Calculations on Zn2CdMg (space group I4/mmm) (on the lattice of MgAuZn2) with WC yield a DOS within ~0.2 eV of EF of 0.293 states/eV per atom and a ⟨vF⟩ of 11.60 10⁵ m/s.
With DFT-PBEsol, we obtain for SrNb2Cu2 (space group I4/mmm) (on the lattice of SrNb2Ir2) a DOS within ~0.2 eV of EF of 1.608 states/eV per atom.
Calculations on GeSi3 (space group P3m1) (-1.2% biaxial strain in the (0001) plane) with PET-OMAD-S (machine-learned potential) yield a V/N of 20 A^3/atom.
With DFT-r2SCAN, we obtain for Zn2SSe (space group R3m) (+2% biaxial strain in the (0001) plane) an E_strained − E_unstrained of 7.159 meV atom⁻¹ and a mean in-plane stress (negative in compression) of 2.761 GPa.
Calculations on Li2GeSe3 (space group Imm2) (+1% biaxial strain in the (001) plane) with DFT-PBEsol yield a V/N of 23 A^3/atom.
In the lab, unstrained CdTe (F-43m) shows a volume of 34.01 Å³/atom (diffraction). With MACE-MPA-0 (machine-learned potential), we obtain for zinc-blende cadmium telluride (space group F-43m) (+0.8% uniaxial strain along [110]) a V/N of 37 A^3/atom.
Calculations on Sn3Mg5Se8 (space group R-3m) with DFT-r2SCAN yield a V/N of 23 A^3/atom.
Calculations on Pt4Ni6LiAu (space group I4/mmm) (on the lattice of Pt4Pd6LiAu) with DFT-r2SCAN yield a total magnetic moment per atom of 0.5 μB per atom.
With DFT-r2SCAN, we obtain for MgZrRuAg (space group P4mm) a crystal density of 7.498 g/cm3, a nearest-neighbor distance averaged over all atoms of 2.764 Å, a lattice constant a of 3.242 Å, a c of 6.835 Å and a mean Ag-site bond distance (CN = 14) of 3.112 Å.
Calculations on Mg3ZnAl3Ge2 (space group P-62m) with revTPSS yield a V/N of 18 A^3/atom.
With DFT-PBEsol, we obtain for AlZn2AgSeS3 (space group Cm) a static k value of 9.
With DFT-r2SCAN, we obtain for CsRbK2Se2 (space group P4mm) (remark: without LO-TO splitting) a highest phonon wavenumber at q = 0 (without LO–TO splitting) of 150 cm⁻¹.
Calculations on SnTaTi2 (space group Ama2) with MACE-MPA-0 (machine-learned potential) yield a lowest zone-centre optic mode frequency (negative when imaginary) of 70.90 cm⁻¹.
Calculations on Si7C (space group Pmm2) with mBEEF yield a V/N of 17 A^3/atom.
With DFT-PBEsol, we obtain for Sr2Ba2P2O (space group I4/mmm) a calculated minimum vertical band gap of 0.494 eV.
Calculations on zinc-blende beryllium sulfide (space group F-43m) with PBEsol on HSE06 bands with spin–orbit coupling yield a directionally averaged electron mobility at room temperature of 512.3 cm² V⁻¹ s⁻¹, a mean μe in the strained plane at room temperature of 512.3 cm² V⁻¹ s⁻¹, an out-of-plane electron mobility at room temperature under in-plane strain of 512.3 cm² V⁻¹ s⁻¹, a one-third of the trace of the hole mobility tensor at room temperature of 138.1 cm² V⁻¹ s⁻¹, an average μh in the strain plane at room temperature of 138.1 cm² V⁻¹ s⁻¹ and a hole mobility perpendicular to the strained plane at room temperature of 138.1 cm² V⁻¹ s⁻¹.
Calculations on Ga3ZnZr2 (space group R-3m) with DFT-PBEsol yield a V/N of 16 A^3/atom.
With r2SCANh, we obtain for thortveitite-type indium disilicate (-2.4% uniaxial strain along [010]) a calculated minimum vertical band gap of 4.655 eV.
Calculations on SnAg3F7 (space group Cm) with DFT-PBEsol (remark: without LO-TO splitting) yield a highest phonon wavenumber at q = 0 (without LO–TO splitting) of 506 cm⁻¹.
With rVV10, we obtain for Hf2VS3Se3 (space group P3m1) a V/N of 23 A^3/atom.
With MACE-MPA-0 (machine-learned potential), we obtain for CoNb2Ti (space group Imm2) (remark: without LO-TO splitting) a highest phonon wavenumber at q = 0 (without LO–TO splitting) of 232 cm⁻¹.
With DFT-PBEsol, we obtain for Al4AsS3 (space group I4/mmm) a calculated band gap of 0.0 eV.
Calculations on NiPt2Zn (space group P4/mmm) with LAK yield a total magnetic moment per atom of 0.3 μB per atom.
Calculations on Be2Hg2Zn3Te7 (space group R3m) with PET-OMat-S (machine-learned potential) (remark: without LO-TO splitting) yield a highest phonon wavenumber at q = 0 (without LO–TO splitting) of 459 cm⁻¹.